hexagonal TlLuPo2 [P63/mmc] was studied in HSE06, where its calculated energy gap equals 0.63 eV.
tetragonal RhCs4SbCl12 [P4/mmm] was studied in HSE06, where its calculated energy gap equals 1.09 eV.
monoclinic IrCaBaH5 [C2/m] was studied in HSE06, where its calculated energy gap equals 1.00 eV.
Within HSEsol, rhombohedral ordered Mg0.5Zn0.5Te [R3m] is found to have a calculated energy gap of 2.38 eV.
orthorhombic PdCs2P2 [Cmcm] was studied in HSE06, where its calculated energy gap equals 1.54 eV.
monoclinic MgSbS2Br [C2/m] was studied in DD-RSH-CAM with spin-orbit coupling, where its calculated energy gap equals 2.91 eV.
Within PBE, V2O3 [Cmc21] is found to have a calculated energy gap of 0.00 eV. Measurements on V2O3 (monoclinic, antiferromagnetic insulator, C2/c) find a band gap of 0.75 eV (single crystal, optical conductivity).
Within r2SCANh, ZnHfTeO6 [R3] is found to have a calculated energy gap of 4.63 eV.
Within r2SCAN+rVV10, BaBi4O6Br2 [I4/mmm] is found to have a calculated energy gap of 0.00 eV.
Within PBE, Cs5AuTe2 [P4/nmm] is found to have a calculated energy gap of 1.68 eV.
cubic InPb3Te4 [Fm-3m] was studied in r2SCAN+rVV10, where its calculated energy gap equals 0.11 eV.
CsRb3Cl4 [Im-3m] was studied in DD-r2SCANH with spin-orbit coupling, where its calculated energy gap equals 8.47 eV.
tetragonal Cu2BaSe2 [I4/mmm] was studied in r2SCAN+rVV10, where its calculated energy gap equals 0.64 eV. As measured, Cu2BaSe2 (Pnma) has a band gap of 1.8 eV (powder, 295 K, diffuse reflectance).
Within PBE, cubic PdRhMn2 [Fm-3m] is found to have a calculated energy gap of 0.00 eV.
Within r2SCAN+rVV10, wurtzite LiCl is found to have a calculated energy gap of 6.65 eV. In experiments on LiCl (NaCl structure, Fm-3m), the band gap is 9.4 eV.
PtAs2 [Pa-3] was studied in HSE06, where its calculated energy gap equals 0.62 eV. In the lab, it shows a band gap of 0.5 eV.
monoclinic Hf2TeO6 [P21] was studied in DD-r2SCANH with spin-orbit coupling, where its calculated energy gap equals 5.59 eV.
Within PBE, monoclinic MgI2O6 [P21] is found to have a calculated energy gap of 3.51 eV.
Within HSE06, rhombohedral CdNaBr3 [R-3] is found to have a calculated energy gap of 4.20 eV.
Within HSE06, orthorhombic Ag2CsI3 [Cmcm] is found to have a calculated energy gap of 3.31 eV.
cubic GeI4 [I-43m] was studied in HSE06, where its calculated energy gap equals 2.16 eV.
monoclinic Lu2RaSe2Br4 [P21/m] was studied in HSE06, where its calculated energy gap equals 2.78 eV.
AgReO4 [I41/a] was studied in DD-r2SCANH with spin-orbit coupling, where its calculated energy gap equals 4.36 eV.
rhombohedral Bi2Ge3Te6 [R-3m] was studied in HSE06, where its calculated energy gap equals 0.93 eV. In experiments on Bi2Ge3Te6 (R-3m), the band gap is 0.24 eV (0 K).